| formula | space group | case | method | remark | result | experimental value |
|---|---|---|---|---|---|---|
| C2N2S2Se | Pnma | at 0.5 GPa | DFT-LDA | - | hole mass (harmonic mean over directions) 2.156 m_e | - |
| SnPtS2Te2 | Imm2 | - | PET-OMAD-S (machine-learned potential) | without LO-TO splitting | highest zone-center phonon frequency 284 cm⁻¹ | - |
| β-cristobalite silica | I-42d | - | GGA-PBEsol | - | volume 15 Å³ per atom | SiO2 (P3221): volume = 12.58 Å³/atom (298 K, diffraction) |
| carbon diselenide (CSe2) | Pa-3 | at 1 gigapascals | HSEsol | - | calculated smallest direct gap 3.236 eV | - |
| KZnCl3 | Pm-3m | - | HSE06 hybrid DFT | - | bulk modulus 39 GPa | - |
| Ti6ZnGa | Pm-3 | biaxially strained by +4.5% in the (001) plane, cell otherwise fixed | r2SCAN meta-GGA | - | density of states within about 0.2 eV of the Fermi level 0.957 states/eV per atom; energy relative to the unstrained cell 51.72 meV/atom; mean in-plane stress, positive in tension 10.82 GPa | - |
| Cu3In2 | P-3m1 | - | MACE-MPA-0 (machine-learned potential) | - | formation energy 0.0 eV per atom | - |
| SnCdSe2 | P3m1 | - | GGA-PBEsol | - | volume 32 Å³ per atom | - |
| Cr2Fe | Cmcm | - | GGA-PBEsol | - | density 8.046 g/cm³; mean distance to the nearest neighbour 2.392 Å; lattice constant a 3.965 Å; lattice constant b 11.67 Å; lattice constant c 2.851 Å; shortest distance from Fe to another atom 2.417 Å | - |
| LaNbB4 | P6/mmm | - | TM | - | formation energy -0.7 eV per atom | - |
| GaB5P6 | P3m1 | - | r2SCAN meta-GGA | - | volume 13 Å³ per atom | - |
| CuCd2GaS4 | I-42m | - | HSE06 hybrid DFT | - | density 4.553 g/cm³; mean distance to the nearest neighbour 2.369 Å; lattice constant a 5.610 Å; lattice constant c 11.27 Å; mean distance from the Cu site to its 4 nearest neighbours 2.377 Å | - |